Computed values

silica (SiO2) in P6_322, -2.4% [0001] uniaxial strain by WC => computed smallest valence-to-conduction band gap at the same k-point 5.741 eV; vs measured: unstrained SiO2 (P42/mnm): optical gap = 8.75 eV (single crystal, 290 K, optical absorption threshold)
MnHf2CrZr2 in Cmcm by PET-OMat-S (machine-learned potential) => bulk modulus B_0 103 GPa
Ga9Mn3Y in C2/m, -1.5% [001] uniaxial strain by PBEsol+DMFT => long-time d-shell moment in the paramagnet (maximum over sites) 1.585 μ_B, largest equal-time local magnetic moment of any d shell 2.438 μ_B, effective mass enhancement 2.732
ZrLiCsF6 in P312, +3% (0001) biaxial strain by HSE06 hybrid DFT => strain perpendicular to the (0001) plane -2.427 %
TaLaBa2O6 in C2/m, -0.5% [100] uniaxial strain by DFT (PBEsol) => cell volume per atom 15.8 Å3/atom
carbon diselenide (CSe2) in P4_2/mnm by HSE06+D3 => computed band gap E_g 3.27 eV
Fe2CoNi5 in Pmmm, +2.4% uniaxial strain along [001] by MEAM (force field) => ΔE vs. the undeformed cell 3.764 meV atom⁻¹, uniaxial stress σ (positive in tension) 4.514 GPa
palladium diselenide (PdSe2) in P2_1/c by optPBE-vdW => cell volume per atom 23.4 Å3/atom; vs measured: PdSe2 (Pbca): volume = 21.20 Å³/atom (diffraction)
TiV4SSe9 in P3m1 by rVV10 => computed band gap E_g 0.00 eV
Mo5Nb2 in I4/mmm, uniaxial ε_[110] = +1.6%, ε_⊥ = 0 by DFT (PBEsol) => DOS near E_F (about ±0.2 eV) 0.540 states/eV per atom, ΔE vs. the undeformed cell 4.787 meV atom⁻¹, uniaxial stress σ (positive in tension) 5.798 GPa
NpSi3 in P4/mmm, +0.8% (001) biaxial strain by PBEsol+D3(BJ) => cell volume per atom 15.0 Å3/atom
FeNb5 in C2/m, cell parameters taken from Zr5Fe by r2SCAN meta-GGA => magnetic moment 0.13 μB/atom